Simulation summary

DFT-r2SCAN run on LaNbGe (P4/nmm) finished: V/N = 24 Å3/atom
r²SCAN+rVV10 run on Ag2SiTe3 (P21/c) finished: V/N = 29 Å3/atom
DFT-r2SCAN run on Sr2Ir3PtGa4 (P-4m2) finished: V/N = 19 Å3/atom
DFT-r2SCAN run on Hf2RhAl3 (P63/mmc) finished: V/N = 17 Å3/atom
DFT-r2SCAN run on Y2Ag3In (Fmmm) finished: V/N = 23 Å3/atom
DFT-r2SCAN run on ScPd2Zn10 (Fmmm) finished: V/N = 15 Å3/atom
DFT-r2SCAN run on TaMo15 (Pm-3m) finished: V/N = 16 Å3/atom
DFT-r2SCAN run on Hf2Au3 (P4/nmm) finished: V/N = 19 Å3/atom
r²SCAN+rVV10 run on Sr2Pd3Bi4 (I4/mmm) finished: V/N = 26 Å3/atom
r²SCAN+rVV10 run on ordered Ta0.25Nb0.75Te2 (P-6m2) finished: V/N = 28 Å3/atom
DFT-r2SCAN run on CsPrSiO4 (P21/m) finished: V/N = 18 Å3/atom
DFT-r2SCAN run on Ni2Rh9Pt (P4/mmm) finished: V/N = 13 Å3/atom
DFT-r2SCAN run on Lu4Ru7Ge6 (Im-3m) finished: V/N = 16 Å3/atom; vs expt.: volume 16.45 Å³/atom (diffraction)
DFT-r2SCAN run on Ce2In (P63/mmc) finished: V/N = 30 Å3/atom
r²SCAN+U run on Na3FeRh2O6 (C2/m) finished: V/N = 11 Å3/atom
DFT-r2SCAN run on Ti4C2SbAs (P-6m2) finished: V/N = 14 Å3/atom
DFT-r2SCAN run on Ba13Ca3 (Amm2) finished: V/N = 62 Å3/atom
r²SCAN+rVV10 run on Li2TlPSe4 (I-42m) finished: V/N = 24 Å3/atom
r²SCAN+rVV10 run on Sc4Bi3As (Cmmm) finished: V/N = 25 Å3/atom
r²SCAN+rVV10 run on C5H5NICl (P-1) finished: V/N = 14 Å3/atom; vs expt.: volume 14.76 Å³/atom (295 K, diffraction)
DFT-r2SCAN run on Na2SrCeF8 (I-4m2) finished: V/N = 14 Å3/atom
DFT-r2SCAN run on Fe2Ni3Pd2 (C2/m) finished: V/N = 12 Å3/atom
DFT-r2SCAN run on TiNb3C2As2 (P3m1) finished: V/N = 14 Å3/atom
r²SCAN+rVV10 run on C18H34N4O6 (P-1) finished: V/N = 8 Å3/atom
DFT-r2SCAN run on GdAuGe (P63mc) finished: V/N = 21 Å3/atom
DFT-r2SCAN run on Tl3HgZn2F9 (P-3m1) finished: V/N = 15 Å3/atom
DFT-r2SCAN run on Pd3Au3Ga2 (P-62m) finished: V/N = 16 Å3/atom
DFT-r2SCAN run on Li13In3 (Fd-3m) finished: V/N = 18 Å3/atom
DFT-r2SCAN run on Ti3Ta3Pt2 (Pmm2) finished: V/N = 17 Å3/atom
r²SCAN+U run on CoHfF6 (R-3m) finished: V/N = 16 Å3/atom
r²SCAN+U run on Li2MnF4 (P4322) finished: V/N = 11 Å3/atom
DFT-r2SCAN run on CrMnRu (Imma) finished: V/N = 12 Å3/atom